{"compound": "t-hafnium oxide", "system": "Zr_{Hf}, 1 of 8 replaced", "method": "GGA-PBEsol", "unit-cell parameter a [Å]": 3.557, "lattice parameter c [Å]": 5.136, "average distance from the dopant site to its 8 nearest neighbors [Å]": 2.213, "relative variation of the volume per atom [%]": 0.390}
{"compound": "GaAlNAs", "space_group": "P3m1", "method": "r²SCAN", "unit-cell parameter a [Å]": 3.583, "lattice parameter c [Å]": 5.946}
{"compound": "SnPtSe4", "space_group": "C2/m", "method": "rev-vdW-DF2", "unit-cell parameter a [Å]": 13.00, "b [Å]": 3.825, "lattice parameter c [Å]": 6.600, "ρ_calc [g/cc]": 7.310, "avg. NN distance rNN [Å]": 2.574, "cell angle beta (conventional cell) [°]": 119.3}
{"compound": "LaRu2P2", "space_group": "#139", "method": "GGA-PBEsol", "unit-cell parameter a [Å]": 4.013, "lattice parameter c [Å]": 10.59, "ρ_calc [g/cc]": 7.848, "avg. NN distance rNN [Å]": 2.494, "minimum atomic pair distance r_min [Å]": 2.317, "experiment": "a = 4.025, c = 10.662 Å (ThCr2Si2-type tetragonal, powder X-ray diffraction)"}
{"compound": "Mg2CdZnO4", "space_group": "#99", "system": "Al_{Zn}, 1 of 4 replaced", "method": "GGA-PBE", "unit-cell parameter a [Å]": 3.055, "lattice parameter c [Å]": 9.695, "average distance from the dopant site to its 5 nearest neighbors [Å]": 1.919, "relative variation of the volume per atom [%]": 2.509}
{"compound": "zinc-blende titanium carbide", "method": "GGA-PBEsol", "unit-cell parameter a [Å]": 4.684}
{"compound": "Mo2S3Te", "space_group": "#156", "system": "Nb_{Mo} (next to 6 S), 1 of 8 replaced", "method": "r²SCAN+D3(BJ)", "unit-cell parameter a [Å]": 3.282, "lattice parameter c [Å]": 12.58, "average distance from the dopant site to its 6 nearest neighbors [Å]": 2.456, "relative variation of the volume per atom [%]": 0.325}
{"compound": "NiAs-type platinum monobismuthide", "space_group": "#194", "method": "GGA-PBEsol", "unit-cell parameter a [Å]": 4.363, "lattice parameter c [Å]": 5.483, "ρ_calc [g/cc]": 14.84, "avg. NN distance rNN [Å]": 2.805, "minimum atomic pair distance r_min [Å]": 2.742, "experiment": "a = 4.31, c = 5.49 Å (NiAs type)"}
{"compound": "In2Al2SSe3", "space_group": "#156", "method": "PBE+D3(BJ)", "unit-cell parameter a [Å]": 3.821, "lattice parameter c [Å]": 16.34, "ρ_calc [g/cc]": 4.441, "avg. NN distance rNN [Å]": 2.525, "mean Al–neighbor distance (4 nearest neighbors) [Å]": 2.486}
{"compound": "WMoS2Se2", "space_group": "#187", "system": "Cr_{Mo}, 1 of 4 replaced", "method": "PBE+D3(BJ)", "remark": "doubtful", "unit-cell parameter a [Å]": 3.202, "lattice parameter c [Å]": 12.38, "average distance from the dopant site to its 6 nearest neighbors [Å]": 2.336, "relative variation of the volume per atom [%]": -1.075}
{"compound": "CsRbH2", "space_group": "#166", "method": "GGA-PBE", "unit-cell parameter a [Å]": 4.407, "lattice parameter c [Å]": 21.71, "ρ_calc [g/cc]": 3.007, "avg. NN distance rNN [Å]": 3.094, "minimum atomic pair distance r_min [Å]": 3.065}
{"compound": "ZrHf3O8", "space_group": "#65", "method": "GGA-PBE", "unit-cell parameter a [Å]": 6.905, "b [Å]": 6.913, "lattice parameter c [Å]": 6.489, "ρ_calc [g/cc]": 8.091, "avg. NN distance rNN [Å]": 2.106, "minimum atomic pair distance r_min [Å]": 2.104}
{"compound": "rock-salt KCl", "space_group": "Fm-3m", "system": "Se substituting for Cl, 1 in 16", "method": "GGA-PBEsol", "unit-cell parameter a [Å]": 6.252, "average distance from the dopant site to its 6 nearest neighbors [Å]": 3.214, "relative variation of the volume per atom [%]": 1.414}
{"compound": "BiSb3Te6", "space_group": "#1", "system": "I_{Te} (site 3 of 6), 1 of 18 replaced", "method": "r²SCAN+D3(BJ)", "unit-cell parameter a [Å]": 4.325, "b [Å]": 7.552, "lattice parameter c [Å]": 10.64, "average distance from the dopant site to its 6 nearest neighbors [Å]": 3.337, "relative variation of the volume per atom [%]": 0.874}
{"compound": "4H-silicon carbide", "space_group": "#186", "system": "In_{Si} (site 2 of 2), 1 of 16 replaced", "method": "r²SCAN", "unit-cell parameter a [Å]": 3.103, "lattice parameter c [Å]": 10.23, "average distance from the dopant site to its 4 nearest neighbors [Å]": 2.119, "relative variation of the volume per atom [%]": 3.183}
{"compound": "SnSi4C5", "space_group": "#160", "system": "N_{C} (site 3 of 5), 1 of 20 replaced", "method": "LDA", "unit-cell parameter a [Å]": 3.159, "lattice parameter c [Å]": 38.96, "average distance from the dopant site to its 3 nearest neighbors [Å]": 1.932, "relative variation of the volume per atom [%]": -0.148}
{"compound": "germanium nitride", "space_group": "#159", "system": "O_{N} (site 3 of 4), 1 of 16 replaced", "method": "r²SCAN", "unit-cell parameter a [Å]": 8.255, "lattice parameter c [Å]": 5.983, "average distance from the dopant site to its 3 nearest neighbors [Å]": 1.913, "relative variation of the volume per atom [%]": 1.847}
{"compound": "Ti3Nb2C2N3", "space_group": "#160", "system": "W_{Nb} (next to 3 C and 3 N), W doping level: 25%", "method": "GGA-PBE", "unit-cell parameter a [Å]": 3.057, "lattice parameter c [Å]": 37.99, "average distance from the dopant site to its 6 nearest neighbors [Å]": 2.189, "relative variation of the volume per atom [%]": -0.654}
{"compound": "WMoGeSi3", "space_group": "#38", "system": "Cu_{Ge}, 1 of 6 replaced", "method": "GGA-PBE", "unit-cell parameter a [Å]": 4.581, "b [Å]": 4.582, "lattice parameter c [Å]": 8.010, "average distance from the dopant site to its 10 nearest neighbors [Å]": 2.624, "relative variation of the volume per atom [%]": -0.329}
{"compound": "silver subfluoride (Ag2F)", "method": "GGA-PBE", "unit-cell parameter a [Å]": 3.045, "lattice parameter c [Å]": 5.787, "ρ_calc [g/cc]": 8.386, "avg. NN distance rNN [Å]": 2.503, "minimum atomic pair distance r_min [Å]": 2.503, "experiment": "a = 2.996, c = 5.691 Å (hexagonal, CdI2 type, X-ray powder diffraction), density = 8.6 g/cm³ (hexagonal)"}
{"compound": "scheelite-type lead tungstate", "method": "GGA-PBEsol", "unit-cell parameter a [Å]": 5.457, "lattice parameter c [Å]": 11.94, "experiment": "a = 5.44, c = 12.01 Å (tetragonal)"}
{"compound": "WMo3S4Te4", "space_group": "#156", "method": "r²SCAN+rVV10", "unit-cell parameter a [Å]": 3.339, "lattice parameter c [Å]": 26.79}
{"compound": "hexagonal zinc telluride", "space_group": "#186", "method": "GGA-PBEsol", "unit-cell parameter a [Å]": 4.280, "lattice parameter c [Å]": 7.047, "experiment": "a = 4.27, c = 6.99 Å (diffraction)"}
{"compound": "α-BeCl2", "space_group": "Ibam", "system": "Te substituting for Cl, 5% Te", "method": "r²SCAN+D3(BJ)", "unit-cell parameter a [Å]": 5.221, "b [Å]": 9.895, "lattice parameter c [Å]": 5.232, "average distance from the dopant site to its 2 nearest neighbors [Å]": 2.417, "relative variation of the volume per atom [%]": 4.296}
{"compound": "tantalum disilicide", "space_group": "#153", "system": "As_{Si}, 1 of 18 replaced", "method": "r²SCAN", "unit-cell parameter a [Å]": 4.790, "lattice parameter c [Å]": 6.574, "average distance from the dopant site to its 14 nearest neighbors [Å]": 2.876, "relative variation of the volume per atom [%]": 0.616}
{"compound": "TiS", "space_group": "P63/mmc", "method": "GGA-PBE", "unit-cell parameter a [Å]": 3.258, "lattice parameter c [Å]": 6.467, "ρ_calc [g/cc]": 4.466, "avg. NN distance rNN [Å]": 2.480, "minimum atomic pair distance r_min [Å]": 2.480, "experiment": "a = 3.299, c = 6.38 Å (NiAs type), density = 4.46 g/cm³ (hexagonal, theoretical density)"}
{"compound": "PtPdCu2", "space_group": "#12", "method": "GGA-PBE", "unit-cell parameter a [Å]": 8.743, "b [Å]": 2.744, "lattice parameter c [Å]": 4.733, "ρ_calc [g/cc]": 12.75, "avg. NN distance rNN [Å]": 2.663, "cell angle beta (conventional cell) [°]": 100.6}
{"compound": "Ge3Si3N8", "space_group": "#146", "method": "GGA-PBEsol", "unit-cell parameter a [Å]": 9.377, "lattice parameter c [Å]": 5.758}
{"compound": "C15 Laves phase BaPd2", "space_group": "Fd-3m", "method": "r²SCAN", "unit-cell parameter a [Å]": 8.019, "experiment": "a = 7.953 Å (C15 Cu2Mg type)"}
{"compound": "Mg2AlInP2O10", "space_group": "P21", "method": "GGA-PBEsol", "unit-cell parameter a [Å]": 5.602, "b [Å]": 10.65, "lattice parameter c [Å]": 7.202}
{"compound": "Hf4C3N", "space_group": "#166", "method": "GGA-PBE", "unit-cell parameter a [Å]": 3.272, "lattice parameter c [Å]": 31.99, "ρ_calc [g/cc]": 12.83, "avg. NN distance rNN [Å]": 2.286, "minimum atomic pair distance r_min [Å]": 2.261}
{"compound": "MgHgS2", "space_group": "#115", "system": "Zn_{Hg}, 1 of 8 replaced", "method": "GGA-PBE", "unit-cell parameter a [Å]": 4.129, "lattice parameter c [Å]": 5.729, "average distance from the dopant site to its 4 nearest neighbors [Å]": 2.382, "relative variation of the volume per atom [%]": -1.795}